Computed values

Formula  Space group  Case  Theory  Remark  Result  observed
BiSbSeTe$_2$  -  sheet, biaxial strain ε$_∥$ = -1.5%  r2SCAN+D3(BJ)  -  effective mass of electrons 0.11 m₀  -
B1 KF  -  uniaxial strain ε = +1% along [001]  r2SCAN+D3(BJ)-ATM  -  energy difference ΔE with respect to the unstrained lattice 0.434 meV atom⁻¹; uniaxial tensile stress (negative in compression) 0.731 GPa  -
Zr$_4$CAs$_4$  I4/mmm  6 GPa  DFT-PBEsol  -  unit cell dimension a 4.577 Å; lattice parameter c 20.66 Å; mass density 5.191 g/cm3; ⟨d$_{NN}$⟩ 2.447 Å; shortest As–neighbor distance in the first coordination shell 2.525 Å; longest center-to-vertex distance in the As coordination polyhedron 2.773 Å  -
Ba$_2$ZrSnO$_6$  Fm$\bar{3}$m  constrained to the Ba$_2$TiSnO$_6$ lattice  r2SCAN0  -  computed band gap 7.66 eV  unstrained BaZr0.5Sn0.5O3 (alloy, Pm-3m): band gap 4.2 eV (UV-vis diffuse reflectance at room temperature)
MnSO4  Cmcm  spins alternating (001) planes  HSEsol  -  magnetic moment per atom 0.00 Bohr magnetons per atom  -
Sn2CdSeTe2  P3m1  -  DFT-PBE  -  Hill shear modulus 12.94 GPa; Young's modulus E in the Hill approximation 35.45 GPa; elastic modulus C$_{11}$ 68.44 GPa; elastic modulus C$_{12}$ 28.54 GPa; elastic modulus C$_{13}$ 43.07 GPa; elastic modulus C$_{33}$ 46.27 GPa  -
LuBiAl2O6  Fm-3m  at 9 GPa  DFT (r2SCAN)  -  mean atomic volume 9.8 Å3/atom  -
ordered In$_{0.25}$Ga$_{0.5}$Al$_{0.25}$P  Amm2  -3% biaxial strain parallel to (100)  DFT-PBEsol  doubtful  static ε$_r$ 12.3  -
ordered Mg$_{0.5}$Hg$_{0.5}$Se$_{0.5}$Te$_{0.5}$  R3m  -  DFT-PBEsol  -  mean atomic volume 30.8 Å3/atom  -
TaInS2  P-6m2  +0.5% uniaxial strain along [1-100]  DFT-PBEsol  -  mean atomic volume 20.3 Å3/atom  -
Ni$_2$AuSn  Cmcm  uniaxial strain ε = +1.2% along [100]  PET-MAD-S 1.6 (machine-learned potential)  -  mean atomic volume 14.5 Å3/atom  -
DyGaO$_3$  R3c  -  DFT-PBE  -  magnetic moment per atom 1.00 Bohr magnetons per atom  -
HfTaCSi  R3m  -  r2SCAN+rVV10  -  average DOS within approximately ±0.2 eV of the Fermi level 0.565 states/eV per atom; Fermi velocity averaged over the Fermi surface 4.544 10⁵ m/s  -
K4ZnSb2  C2221  -  DFT (r2SCAN)  -  enthalpy of formation -0.56 eV atom⁻¹  -
Sn2GeSi5  Cm  -  LAK  doubtful: the gap is so narrow that the bands may be inverted  directional harmonic mean hole mass ⟨1/m$_h$*⟩⁻¹ 0.183 m₀  -
WTe$_2$  Pa$\bar{3}$  -  DFT (LDA)  -  average DOS within approximately ±0.4 eV of the Fermi level 1.347 states/eV per atom  -